Computed values

HfTiCu (Cmmm, #65) by PET-OMat-S (machine-learned potential) => V/N 17 Å³ per atom
Cr3Si-type Nb3Si by DFT-PBEsol => V/N 16 Å³ per atom; vs measured: Nb3Si (Pm-3m): volume = 18.79 Å³/atom (diffraction)